formula & space group & system & method & remark & top zone-centre optical mode [cm-1] & observed \\
\hline
α-PbO2-type MgH₂ & - & +2% equibiaxial strain in (001), other strain components zero & DFT-PBE & without LO-TO splitting & 1402 & - \\
cubic ThB₆ & Pm-3m & (001)-plane biaxial strain: +1.6% & MACE-MPA-0 (machine-learned potential) & without LO-TO splitting & 1298 & - \\
zinc-blende Sn₀.₅Ge₀.₅ & - & under 3 GPa & GFN1-xTB (tight binding) & without LO-TO splitting & 245 & - \\
Ga2NbSbO8 & Cm & - & DFT (r2SCAN) & without LO-TO splitting & 924 & - \\
cubic perovskite PbCsCl₃ & - & (001)-plane biaxial strain: +1.6% & DFT-PBE & without LO-TO splitting & 120 & - \\
rhombohedral AuNiMn₂Sb₂ & R3m & - & PET-OMat-S (machine-learned potential) & without LO-TO splitting & 223 & - \\
rhombohedral MoAsBr & R3m & - & DFT (LDA) & without LO-TO splitting & 312 & - \\
β-AlLi & Fd-3m & (001)-plane biaxial strain: -1.5% & revPBE & without LO-TO splitting & 389 & - \\
CuTe₂I & - & two-dimensional structure & DFT-PBEsol & without LO-TO splitting & 182 & - \\
cubic SnMg₂ & - & under 3 GPa & CHGNet 0.3.0 (machine-learned potential) & without LO-TO splitting & 211 & SnMg2 (antifluorite, Fm-3m) at ambient pressure: highest zone-centre phonon 221 cm⁻¹ (ceramic, 300 K, Raman spectroscopy) \\
SnSiGe2 & P3m1 & -2.4% uniaxial strain along [11-20] & PET-MAD-S 1.6+D3(BJ) (machine-learned potential) & without LO-TO splitting & 393 & - \\
trigonal ordered ZrS₁.₅Se₀.₅ & P3m1 & - & MACE-MPA-0+D3(BJ) (machine-learned potential) & without LO-TO splitting & 320 & - \\
cubic BaBrI & F-43m & fixed BaClI cell & DFT-PBEsol & without LO-TO splitting & 105 & - \\
monoclinic NbTa₅N₆ & Cm & - & PET-MAD-S 1.6 (machine-learned potential) & without LO-TO splitting & 703 & - \\
trigonal ordered ZnSe₀.₅Te₀.₅ & P3m1 & applied [1-100]–[0001] shear of +3% & Stillinger-Weber (force field) & without LO-TO splitting & 315 & - \\
VFeSb & F-43m & on the lattice of NbFeSb & DFT (LDA) & without LO-TO splitting & 246 & - \\
rhombohedral Bi₃SbSe₆ & R3m & - & PET-MAD-S 1.6+D3(BJ) (machine-learned potential) & without LO-TO splitting & 201 & - \\
orthorhombic GeTiO₄ & Cmmm & - & MACE-MPA-0 (machine-learned potential) & without LO-TO splitting & 773 & - \\
InCl3 & - & sheet & DFT-PBEsol & without LO-TO splitting & 294 & - \\
rhombohedral Sb₂Te₃ & R-3m & - & vdW-DF2 & without LO-TO splitting & 149 & highest zone-centre phonon 165.3 cm⁻¹ (rhombohedral layered tetradymite type, single crystal, 300 K, Raman spectroscopy) \\
trigonal CeSrO₃ & P3m1 & (0001)-plane biaxial strain: -4.5% & DFT-PBE & without LO-TO splitting & 498 & - \\
hexagonal MgB₂ & - & - & MS2 & without LO-TO splitting & 727 & - \\
orthorhombic ordered Sn₀.₂₅Si₀.₇₅O₂ & Fmm2 & - & SevenNet-0 (machine-learned potential) & without LO-TO splitting & 1161 & - \\
WSi3O8 & Cmmm & - & DFT-PBE & without LO-TO splitting & 860 & - \\
NbAsI & Cm & - & PET-OMat-S (machine-learned potential) & without LO-TO splitting & 274 & - \\
trigonal Sn₃Ge₅Si₄ & P3m1 & - & PET-MAD-S 1.6 (machine-learned potential) & without LO-TO splitting & 436 & - \\
trigonal BiZnMgI & P3m1 & - & DFT-PBEsol & without LO-TO splitting & 268 & - \\
tetragonal ordered Sc₀.₇₅In₀.₂₅N & P4/mmm & - & PET-MAD-S 1.6 (machine-learned potential) & without LO-TO splitting & 625 & - \\
orthorhombic NiSb₂ & Pnnm & (010)-plane biaxial strain: +0.8% & PET-MAD-S 1.6 (machine-learned potential) & without LO-TO splitting & 236 & - \\
wurtzite GaAs & P6₃mc & - & PET-OMat-S (machine-learned potential) & without LO-TO splitting & 252 & GaAs (P63mc): highest zone-centre phonon 267 cm⁻¹ (nanostructure, Raman scattering at room temperature) \\
cubic TlMn₂V & Fm-3m & - & DFT-PBEsol & doubtful; without LO-TO splitting & 220 & - \\
hexagonal BN & - & +1.5% strain along [0001], no Poisson relaxation & rev-vdW-DF2 & without LO-TO splitting & 1345 & unstrained BN (hexagonal layered (h-BN), P63/mmc): highest zone-centre phonon 1365 cm⁻¹ (powder, Raman spectroscopy) \\